Simulation summary

Formula  Symmetry  System  experiment  Method  Remark  Calculated band gap [eV]
hexagonal MoAlC<sub>2</sub>  P-6m2, No. 187  -  -  DFT (PBE)  -  0.00
MoP  P-6m2  at 8 GPa  MoP (P-6m2) at ambient pressure: band gap 0 eV (a metal, no gap)  DFT (PBE)  -  0.00
cubic SrCl<sub>2</sub>  -  -  band gap 7.5 eV (Cl K and L2)  GW (G0W0 from LDA)  doubtful: the step to a band edge, which was taken from another method's bands, may not hold here  7.71
cubic CdF<sub>2</sub>  -  -  band gap 8.0 eV (approximate)  GW (G0W0 from PBE)  -  5.47
cubic BAs  F-43m, No. 216  under biaxial strain of +1.5% in the (001) plane  unstrained BAs (zincblende, F-43m): band gap 1.82 eV  hybrid DFT (HSE06)  -  1.57
perovskite VKF<sub>3</sub>  Pm-3m, No. 221  -  -  PBEsol+U  not the ground state  1.82
α-Ca  -  at a pressure of 0.5 GPa  Ca (Fm-3m) at ambient pressure: band gap 0 eV (a metal, no gap)  DFT (PBEsol)  -  0.00
PbFCl-type LaSF  -  -  optical gap 3.0 eV (tetragonal, PbFCl type, diffuse reflectance)  PBE0@PBE  -  3.16
rhombohedral CaGeN<sub>2</sub>  R-3m, No. 166  -  -  PBE0@PBE  -  2.56
akimotoite (MgSiO<sub>3</sub>)  -  -  MgSiO3 (enstatite, Pbca): band gap 8.8 eV (300 K, normal-incidence specular reflectance)  HSEsol  -  7.95
half-Heusler ZnLiP  -  at a pressure of 6 GPa  ZnLiP (F-43m) at ambient pressure: band gap 2.04 eV (direct)  hybrid DFT (HSE06)  -  1.81
tetragonal Bi<sub>2</sub>O<sub>2</sub>Se  I4/mmm, No. 139  under biaxial strain of +1.5% in the (001) plane  -  PW91  -  0.33
PbFCl-type PbFI  -  -  -  rev-vdW-DF2  -  1.79
rhombohedral Mo<sub>3</sub>Ti<sub>2</sub>  R-3m, No. 166  -  -  PBE+SOC  -  0.00
zinc-blende ZnS  F-43m, No. 216  under biaxial strain of +1.2% in the (001) plane  unstrained ZnS (β, F-43m): band gap 3.6 eV (0 K)  HSE06@PBE  -  3.31
tetragonal RhLaSi<sub>3</sub>  I4mm, No. 107  -  band gap 0 eV (a metal, no gap)  DFT-LDA  -  0.00
cubic AgNb<sub>3</sub>  Pm-3m, No. 221  -  AgNb3 (phase not stated): band gap 0 eV (a metal, no gap)  PBE+SOC  -  0.00
cubic BN  -  -  band gap 6.0 eV (cubic (zincblende), indirect)  PBE+D3  -  4.47
tetragonal MoWC  I-4m2, No. 119  -  -  WC  -  0.00
tetragonal PtTa<sub>2</sub>W  P4/mmm, No. 123  -  -  DFT-LDA  -  0.00
rhombohedral NaN<sub>3</sub>  R-3m, No. 166  R3m before relaxation  -  HSEsol  -  5.27
cubic AuScGe  F-43m, No. 216  -  -  GLLB-SC  -  0.27
NaCl-type SrTe  -  at a pressure of 1 GPa  SrTe (Fm-3m) at ambient pressure: smallest direct gap 3.6 eV (optical spectroscopy)  hybrid DFT (HSE06)  -  2.30
cubic AgTl<sub>3</sub>Mg<sub>4</sub>  Im-3m, No. 229  -  -  DFT-LDA  -  0.00
B3 AlAs  -  under biaxial strain of -2.25% in the (001) plane, other dimensions fixed  unstrained AlAs (zinc blende, F-43m): band gap 2.15 eV (300 K, indirect)  DFT (r2SCAN)  -  1.65
vacancy-ordered double perovskite SnRb<sub>2</sub>Cl<sub>6</sub>  -  -  optical gap 4.42 eV (powder, diffuse reflectance)  GW (G0W0 from PBE)  -  5.08
tetragonal ScZrN<sub>2</sub>  P4/mmm, No. 123  superlattice, 1/1 stacking  -  PBEsol+SOC  -  0.00
trigonal NbMo<sub>2</sub>CN<sub>2</sub>  P3m1, No. 156  with the lattice vectors of Ta<sub>2</sub>NbCN<sub>2</sub>  -  DFT (PBE)  -  0.00
trigonal AlYN<sub>2</sub>  P3m1, No. 156  under biaxial strain of +2% in the (0001) plane  -  HSE06@PBE  -  2.89
BaCO3  R3m  +1.5% uniaxial strain along [0001]  -  HSE06@PBE  -  6.45
trigonal ordered Si<sub>0.5</sub>Ge<sub>0.5</sub>  P-3m1, No. 164  -  Si0.5Ge0.5 (alloy, amorphous): optical gap 1.43 eV (film, hydrogenated a-Si,Ge:H, about 50 at.% Ge, magnetron sputtered, Tauc plot)  PBE0@PBE  -  1.32
hexagonal AuLuGe  P6<sub>3</sub>mc, No. 186  under biaxial strain of +4.5% in the (0001) plane, other dimensions fixed  -  DFT (r2SCAN)  -  0.00